{"formula": "scheelite-type calcium molybdate", "sg": "No. 88", "expt.": "band gap 4.5 eV (tetragonal scheelite, single crystal, optical absorption)", "xc": "evGW@r²SCAN", "theoretical E_gap [eV]": 6.35}
{"formula": "K3TaS4", "sg": "No. 217", "xc": "EV93", "theoretical E_gap [eV]": 2.85}
{"formula": "ordered Sc0.25Ga0.5Al0.25N", "sg": "No. 25", "xc": "r²SCAN", "theoretical E_gap [eV]": 2.92}
{"formula": "WAu3", "sg": "No. 129", "xc": "HSE06", "theoretical E_gap [eV]": 0.00}
{"formula": "CdZn3Ge2O8", "sg": "R-3m", "xc": "HISS", "theoretical E_gap [eV]": 4.05}
{"formula": "W4S2TeSe5", "sg": "Cm", "xc": "optB88-vdW", "theoretical E_gap [eV]": 0.68}
{"formula": "Rb3YCl6", "sg": "No. 148", "case": "constrained to the Rb3YBr6 lattice", "xc": "r²SCAN", "theoretical E_gap [eV]": 5.54}
{"formula": "ordered Ge0.25Sn0.75O2", "sg": "No. 47", "case": "constrained to the HfSn3O8 lattice", "xc": "r²SCANh", "theoretical E_gap [eV]": 1.69}
{"formula": "face-centered cubic gold", "case": "uniaxially strained by +3% along [110], zero transverse strain", "expt.": "unstrained Au (Fm-3m): band gap 0 eV (a metal, no gap)", "xc": "HSE06", "theoretical E_gap [eV]": 0.00}
{"formula": "Ca2Pd3Cu", "sg": "No. 166", "xc": "r²SCAN+SOC", "theoretical E_gap [eV]": 0.00}
{"formula": "Pt5Cu4", "sg": "No. 139", "xc": "PBEsol", "theoretical E_gap [eV]": 0.00}
{"formula": "MgIr2Ga", "sg": "No. 123", "case": "-0.75% equibiaxial strain in (100)", "xc": "HSE06", "theoretical E_gap [eV]": 0.00}
{"formula": "Mg3CuS3Se", "sg": "No. 8", "xc": "PBEsol", "theoretical E_gap [eV]": 0.00}
{"formula": "CdAlInO4", "sg": "No. 74", "xc": "PBEsol", "theoretical E_gap [eV]": 1.49}
{"formula": "CoCuAg8", "sg": "No. 65", "xc": "SOGGA", "remark": "not the ground state", "theoretical E_gap [eV]": 0.00}
{"formula": "LiFeZr2O6", "sg": "No. 146", "xc": "HSE06", "theoretical E_gap [eV]": 3.85}